Calculated properties

Q: What does hybrid DFT (HSE06) give for MgInPTe (Pmn21)?
A: The net magnetic moment is 0.00 μB/atom.

In the lab, Li2MgGeO4 (orthorhombic Pmn2_1, Pmn21) shows a band gap of 5.47 eV (powder, 300 K, diffuse reflectance spectroscopy).
Task: estimate the hybrid DFT (HSE06) result for Li2MgGeO4 (Pc).
Answer: computed band gap 5.90 eV